{"compound": "triclinic K2AuI2Br3", "space_group": "P1", "method": "mBEEF", "remark": "doubtful: it includes the strain energy of another functional's geometry", "ΔEf [eV per atom]": -1.12}
{"compound": "tetragonal Pd12AuSn3", "space_group": "P4/mmm", "system": "neutral palladium vacancy defect (site 3 of 5), supercell size: 32 atoms, reference: pure elements", "method": "r²SCAN+SOC", "remark": "doubtful: it includes the strain energy of another functional's geometry", "formation energy E_f [eV]": 0.97}
{"compound": "trigonal NaHgBiF6", "space_group": "P3", "system": "neutral fluorine vacancy defect (next to 2 Bi, 8 F, 1 Hg and 1 Na), 27 atoms/cell", "method": "GGA-PBEsol", "total magnetic moment per cell [Bohr magnetons]": 1, "highest spin magnetic moment among all atomic sites [Bohr magnetons]": 0.307}
{"compound": "Mg2Zn4Se4STe", "space_group": "Cm", "method": "MACE-MPA-0 (machine-learned potential)", "incompressibility [GPa]": 49}
{"compound": "epsilon-molybdenum trioxide", "system": "molybdenum-site phosphorus, 25% P substitution", "method": "mBEEF", "total magnetic moment per cell [Bohr magnetons]": 1, "highest spin magnetic moment among all atomic sites [Bohr magnetons]": 0.619}
{"compound": "tetragonal LaY2In3", "space_group": "P4/mmm", "system": "indium-site aluminum (14-fold site), on 1 of 12 sublattice sites", "method": "r²SCAN", "mean density of states in a window of roughly ±0.4 eV centred on EF [states/eV per atom]": 0.559}
{"compound": "monoclinic CsMgKTe2", "space_group": "C2/m", "method": "PET-OMAD-S (machine-learned potential)", "Debye temperature (elastic) [K]": 121.0}
{"compound": "tetragonal BaCa2Mg", "space_group": "P4/mmm", "system": "magnesium-site copper, on 1 of 8 sublattice sites", "method": "WC", "substitutional energy [eV]": 0.51}
{"compound": "NbWMo2", "space_group": "P4/mmm", "system": "neutral Nb vacancy, 32-atom cell", "method": "r²SCAN+SOC", "mean density of states in a window of roughly ±0.4 eV centred on EF [states/eV per atom]": 0.612}
{"compound": "Hf3ZrRu4", "space_group": "Pmmm", "method": "GGA-PBEsol", "mean density of states in a window of roughly ±0.4 eV centred on EF [states/eV per atom]": 0.309}
{"compound": "tetragonal Ba2SrMg(110)", "space_group": "P4/mmm", "system": "9.2-Å-thick slab", "method": "r²SCAN", "nearest-neighbor distance averaged over all atoms [Å]": 3.846, "distance between the top and bottom atomic planes of the slab [Å]": 6.200, "minimum atomic pair distance r_min [Å]": 3.624}
{"compound": "tetragonal ordered Mg0.4Zn0.6Te(100)", "space_group": "I-4m2", "system": "6.6-Å-thick slab", "method": "PET-OMat-S (machine-learned potential)", "E_surf [J/m^2]": 0.28}
{"compound": "fergusonite lanthanum niobate", "system": "lanthanum-site vanadium, on 1 of 4 sublattice sites", "method": "HSE", "remark": "doubtful", "theoretical width of the largest electronic gap close to EF [eV]": 3.344, "lab value": "undoped LaNbO4 (monoclinic fergusonite, C2/c): band gap 4.35 eV (powder, UV-vis diffuse reflectance)"}
{"compound": "Co2AlSi", "space_group": "P21", "method": "r²SCAN+rVV10", "mean density of states in a window of roughly ±0.4 eV centred on EF [states/eV per atom]": 0.371, "spin polarisation in the vicinity of the Fermi level [%]": -22.70, "highest spin magnetic moment among all atomic sites [Bohr magnetons]": 0.649}
{"compound": "tetragonal Pd3Ni(100)", "space_group": "I4/mmm", "system": "3.8-Å-thick slab", "method": "HSE03", "remark": "doubtful: the cells may be in different spin or electronic states, so their differences needn't come from the stated change", "total magnetic moment per atom [Bohr magnetons per atom]": 0.51}
{"compound": "Cd3S2Te", "space_group": "P3m1", "method": "GGA-PBEsol", "volume [Å³/atom]": 27.6}
{"compound": "Mg3Pd4Al2", "space_group": "P-3m1", "system": "neutral Al-on-Pd antisite (8-fold site), 36-atom cell", "method": "r²SCAN", "mean radial shift ⟨Δr⟩ of the defect's first neighbours (negative if inward) [Å]": 0.066, "max. displacement of host atoms [Å]": 0.261}
{"compound": "InGa2Sb3", "space_group": "C2", "method": "GGA-PBEsol", "a [Å]": 7.851, "cell length b [Å]": 9.412, "lattice constant c [Å]": 7.836}
{"compound": "tetragonal ordered La3Sn0.5Ge0.5", "space_group": "P4/mmm", "method": "r²SCAN", "mean density of states in a window of roughly ±0.4 eV centred on EF [states/eV per atom]": 1.131}
{"compound": "AuAsTe", "space_group": "P21/c", "system": "(001) surface, 12.9 Å film", "method": "DFT-LDA", "remark": "doubtful: it includes the strain energy of another functional's geometry", "E_surf [J/m^2]": 0.64}
{"compound": "cubic Y4Ir7Ge6", "space_group": "Im-3m", "system": "germanium-site tin, 16.7% Sn substitution", "method": "DFT-LDA", "mean density of states in a window of roughly ±0.4 eV centred on EF [states/eV per atom]": 0.371}
{"compound": "rhombohedral Sr3Ni3Ga4", "space_group": "R3m", "system": "neutral oxygen interstitial, supercell size: 30 atoms, reference: pure elements", "method": "SCAN+rVV10", "remark": "doubtful: it includes the strain energy of another functional's geometry", "formation energy E_f [eV]": -3.93}
{"compound": "cubic MgYAgCu", "space_group": "F-43m", "method": "GGA-PBEsol", "mean density of states in a window of roughly ±0.4 eV centred on EF [states/eV per atom]": 0.647}
{"compound": "monoclinic Sc5GaN6(010)", "space_group": "C2/m", "system": "14.1-Å-thick slab", "method": "HSEsol", "conduction band minimum below the vacuum level [eV]": 2.40}
{"compound": "Cs4RuO4", "space_group": "C2/m", "method": "BEEF-vdW", "electron effective mass [m0]": 4.05}
{"compound": "monoclinic CaFeSbO5", "space_group": "C2/c", "system": "iron-site nickel, on 1 of 4 sublattice sites", "method": "GGA-PBEsol", "substitutional energy [eV]": 1.93}
{"compound": "Ga2Al2BAs5", "space_group": "R3m", "system": "neutral B-on-Ga antisite (site 1 of 2), 40-atom cell, from the pure elements", "method": "optPBE-vdW", "remark": "doubtful: it includes the strain energy of another functional's geometry", "formation energy E_f [eV]": 1.00}
{"compound": "rhombohedral RuCoNi2(11-20)", "space_group": "R-3m", "system": "7.6-Å-thick slab", "method": "HSE", "mean density of states in a window of roughly ±0.2 eV centred on EF [states/eV per atom]": 0.321, "spin polarisation in the vicinity of the Fermi level [%]": -12.22, "highest spin magnetic moment among all atomic sites [Bohr magnetons]": 2.238}
{"compound": "rhombohedral RbLi2SbBr6(10-10)", "space_group": "R-3", "system": "7.9-Å-thick slab", "method": "HSE", "VBM depth below vacuum [eV]": 6.84}
{"compound": "triclinic Ti5N2", "space_group": "P-1", "system": "neutral titanium vacancy defect (site 1 of 3), 28-atom supercell, N-rich conditions", "method": "GGA-PBEsol", "formation energy E_f [eV]": 2.20}
{"compound": "ZnGaSnSb3", "space_group": "Imm2", "method": "GGA-PBEsol", "a [Å]": 4.414, "cell length b [Å]": 4.435, "lattice constant c [Å]": 18.57, "calculated density [g/cc]": 5.655, "nearest-neighbor distance averaged over all atoms [Å]": 2.666, "minimum atomic pair distance r_min [Å]": 2.612}
{"compound": "Ti8N3O2", "space_group": "C2/m", "system": "(110) surface, 15.1 Å film", "method": "DFT-LDA", "mean density of states in a window of roughly ±0.2 eV centred on EF [states/eV per atom]": 0.763}